DFT results

Mo (Fm-3m); EAM (force field) (remark: doubtful: the cell is unstable against strain in DFT); Hill shear modulus: 53.42 GPa; aggregate Young's modulus Y (VRH): 141.5 GPa; elastic tensor component C11: 174.9 GPa; elastic tensor component C12: 113.9 GPa; elastic tensor component C44: 77.72 GPa; ν (Hill average): 0.324; vs measured: Mo (Im-3m): shear modulus 120 GPa (polycrystal, arc-cast), Young's modulus 324 GPa (wire); Mo (bcc, Im-3m): Poisson's ratio 0.3 (polycrystal, from sound speeds)
calcium orthostannate (Pbam), -0.5% [001] uniaxial strain; rigid-ion Morse (force field); mean atomic volume: 13 Å³ per atom; vs measured: unstrained Ca2SnO4 (Pbam): volume 13.02 Å³/atom (diffraction)
chlorargyrite (silver chloride), -3% biaxial strain parallel to (111); PBEsol; wavenumber of the lowest-lying optical phonon at the Brillouin zone centre (negative if imaginary): 115.4 cm-1; orientationally averaged electronic relative permittivity ε_r,∞: 5.604; n_∞ (orientational average): 2.367; refractive index difference n_e − n_o: 0.069; vs measured: unstrained AgCl (Fm-3m): electronic permittivity 4 (table mostly at 300 K), refractive index 2 (infrared)
MgCdZn2O4 (P3m1); PBE; compression modulus: 112 GPa
PdSn (P6_3/mmc); LAK; mean atomic volume: 22 Å³ per atom; vs measured: PdSn (Pnma): volume 18.74 Å³/atom (diffraction)
YLuO3 (R3c); MACE-MPA-0 (machine-learned potential) (remark: without LO-TO splitting); highest optical phonon frequency at Γ: 586 cm-1
GaAlNP (P3m1), +1% biaxial strain parallel to (0001); r2SCAN; mean atomic volume: 15 Å³ per atom
Ti2Nb2MoN5 (Cm), +2.4% biaxial strain parallel to (001); PBEsol; mean density of states in a window of roughly ±0.2 eV centred on E_F: 0.475 states/eV per atom; energy relative to the unstrained structure: 19.84 meV per atom; mean biaxial stress (tension positive): 12.96 GPa
Y3Hf3CoHg2 (Amm2), -1.6% [010] uniaxial strain; r2SCAN; theoretical band gap E_g: 0.0 eV
Ti4Pt3NiGe4 (R3m), +3% biaxial strain in (0001), no Poisson relaxation; r2SCAN; theoretical min. direct gap: 1.205 eV
BaSrCu2O4 (Amm2); PBEsol (remark: doubtful: it includes the strain energy of another functional's geometry); ΔH_f: -1.8 eV atom⁻¹
scandium niobate (P-4m2); PBEsol; theoretical min. direct gap: 2.088 eV; vs measured: ScNbO4 (monoclinic wolframite-type, P2/c): band gap 4.8 eV (powder, UV-vis diffuse reflectance)
scheelite-type silver pertechnetate, +2% [001] uniaxial strain; PBEsol (remark: doubtful); electron band mass: 1.02 m_e
In2NAs (R3m), -1% [0001] uniaxial strain; r2SCAN; mean lateral strain ε_lat: 0.311 %
CdZnNbVO7 (P1), -1% biaxial strain parallel to (001); r²SCAN+rVV10 (remark: doubtful); electron band mass: 1.97 m_e
orthorhombic perovskite BTO; PBE; lattice parameter a: 3.982 Å; lattice parameter b: 5.808 Å; unit-cell edge length c: 5.859 Å; volumetric mass density: 5.715 g cm⁻³; ⟨d_NN⟩: 2.069 Å; shortest Ba–X distance (X in the first shell): 2.792 Å; vs measured: a = 3.981, b = 5.671, c = 5.69 Å (diffraction, on the paper's own axes); BaTiO3 (P4mm): density 6 g/cm³ (300 K)